compound & symmetry & case & theory & remark & result & lab value \\
\hline
KTlS2 & P-6m2 & - & SCAN+rVV10 & - & formation energy from the elements -0.72 eV/atom & - \\
Sc2TiNb3Mo3Ga3 & Cmm2, no. 35 & - & PET-OMAD-S (machine-learned potential) & - & Voigt–Reuss–Hill shear modulus 58.55 GPa; modulus of elasticity (Hill average) 153.5 GPa; highest Gamma-point phonon wavenumber of the calculated cell 271.7 cm-1; formation energy referenced to the P4mm phases of TiNbMoGa and ScNbMoGa 8.202 meV per atom; Hill-averaged Poisson ratio 0.310; v_L (polycrystal) 5.287 km/s & - \\
SrIn4AgPd2 & Immm, no. 71 & - & HISS & without LO-TO splitting & highest Γ-point phonon frequency 169 cm-1 & - \\
LiCd2GaTe4 & I-42m, no. 121 & P = 1.5 GPa & DD-RSH-CAM & - & calculated direct band gap 2.480 eV & - \\
Al4C2SSe & I-4, no. 82 & - & r2SCAN meta-GGA & - & electron effective mass m* 0.32 m0 & - \\
V8Rh & I4/mmm, no. 139 & -1.2% [001] uniaxial strain & r²SCAN+SOC & - & N(E) within ~0.2 eV of E_F 1.126 states/eV per atom & - \\
CaZn3O4 & P-4m2 & - & DFT-LDA & - & formation energy from the elements -2.01 eV/atom & - \\
2H-carborundum & - & +0.5% [11-20] uniaxial strain & GFN1-xTB (tight binding) & - & volume per atom 11.4 Å³/atom & unstrained SiC (P63mc): volume 10.34 Å³/atom (diffraction) \\